Simulation summary

GGA-PBE run on KTaO3 (space group Fd-3m) finished: magnetic moment = 0.0 μB/atom
r2SCAN+U run on MnCsF4 (space group P-62m) finished: mean atomic volume = 17 A^3/atom [experiment: MnCsF4 (P4/nmm): volume 16.66 Å³/atom (diffraction)]
r2SCAN+U run on VMn5O8 (space group C2/m) finished: mass density = 4.79 g/cm³
r²SCAN run on PbHgBa (space group P63mc) finished: mass density = 8.81 g/cm³, E_coh = 2.42 eV/atom, electronic DOS g(E_F) = 0.09 per eV per atom
r²SCAN run on Al2Ba3O6 (space group P-1) finished: theoretical smallest direct band-gap energy E_g,dir = 4.30 eV
GGA-PBE run on CsIF4 (space group I4/mcm) finished: mean atomic volume = 26 A^3/atom
r2SCAN+U run on RbCoF4 (space group P21/c) finished: theoretical smallest direct band-gap energy E_g,dir = 2.62 eV
r²SCAN run on LuCdB (space group P-3m1) finished: B_0 = 87 GPa
HSE run on MnCoO2 (space group P21/c) finished: magnetic moment = 0.0 μB/atom
r²SCAN run on Be5MgP4 (space group P-4m2) finished: formation energy from the elements = -0.3 eV/atom
the learned potential PET-OMATPES, at its own relaxed structure and not DFT's run on VBaNa2O4F (space group I4/mcm) finished: MLIP equilibrium volume V_0 = 14.19 A^3/atom, ML-potential formation energy at its own relaxed geometry = -2.839 eV/atom, MLIP hull distance at the MLIP-optimized geometry = 17 meV atom⁻¹
r2SCAN+U run on MoSmO4 (space group C2/c) (remark: 4f moments left out) finished: maximum local magnetic moment = 0.49 μB, saturation magnetization = 0.00 T, energy of the lowest non-ferromagnetic order relative to the ferromagnetic state = -14.3 meV per magnetic atom
r2SCAN+U run on VRuO2F6 (space group Pc) finished: mass density = 3.88 g/cm³
r²SCAN run on Pb4Cs2O7 (space group P-3) finished: formation energy from the elements = -1.1 eV/atom
r2SCAN+U+rVV10 run on Mn2O3 (space group Cc) finished: mass density = 5.11 g/cm³, formation energy ΔE_cp relative to the most competing phases = 47 meV atom⁻¹ [experiment: Mn2O3 (cubic, Ia-3): density 4.81 g/cm³]
PBEsol, harmonic run on V4Fe2O13 (space group P4/mmm) finished: softest optical mode frequency at q = 0 in GGA-PBEsol (negative if unstable) = -29 cm-1, PBEsol maximum zone-center phonon frequency without the nonanalytic term = 953 cm-1, lowest phonon frequency at cell-doubling q-points (PBEsol, negative if imaginary) = -29 cm-1, largest imaginary phonon frequency from PBEsol (shown as negative, 0 if none) = -29 cm-1, maximum phonon frequency (PBEsol) = 993 cm-1
r2SCAN+U run on Co2Ni2ZnO5 (space group Immm) finished: magnetic moment = 0.0 μB/atom
r²SCAN run on Rh2MnSi (space group Pmma) finished: B_0 = 193 GPa
r²SCAN run on HfMgYLaO6 (space group P21) finished: magnetic moment = 0.0 μB/atom
r²SCAN run on CsCl-type AuLi finished: theoretical bandgap = 0.0 eV
r2SCAN+rVV10 run on Mn3AgRbSe4 (space group P2) finished: mean atomic volume = 28 A^3/atom
r²SCAN run on Al3Zr5B (space group P63/mcm), spin-unpolarized finished: mean atomic volume = 19 A^3/atom
r²SCAN run on KCuO2 (space group Cmcm), no spin finished: formation energy from the elements = -1.2 eV/atom
r2SCAN+U run on FeNaPO5 (space group P1) finished: maximum local magnetic moment = 3.85 μB, saturation magnetization = 0.00 T, energy of the lowest non-ferromagnetic order relative to the ferromagnetic state = -36 meV per magnetic atom
GGA-PBE run on VMnCs2Cl6 (space group Fm-3m) finished: mass density = 3.65 g/cm³, formation energy ΔE_cp relative to the most competing phases = 74 meV atom⁻¹, E_coh = 3.44 eV/atom
GGA-PBE run on orthorhombic BaI2 (space group Pnma) finished: mean atomic volume = 44 A^3/atom [experiment: volume 42.18 Å³/atom (diffraction)]
r2SCAN+rVV10 run on HgCsSbSe3 (space group Cmc21) finished: formation energy from the elements = -0.6 eV/atom
r²SCAN run on Pa2Pb2Ba2O11 (space group Cmmm) finished: formation energy from the elements = -2.7 eV/atom
HSE run on La2BiH3 (space group C2/m) finished: theoretical bandgap = 0.9 eV
GGA-PBE run on CrKRb2F6 (space group Fm-3m) finished: maximum local magnetic moment = 2.38 μB, saturation magnetization = 0.19 T, energy of the lowest non-ferromagnetic order relative to the ferromagnetic state = 0.0 meV per magnetic atom
GGA-PBE run on SrLiSeI (space group P63mc) finished: magnetic moment = 0.0 μB/atom
r²SCAN run on Ba2OTe (space group P4/nmm) finished: theoretical smallest direct band-gap energy E_g,dir = 2.20 eV [experiment: optical gap 2.93 eV (for light polarised perpendicular to c, at an unstated temperature, by optical absorption, on a thin flake of a single crystal)]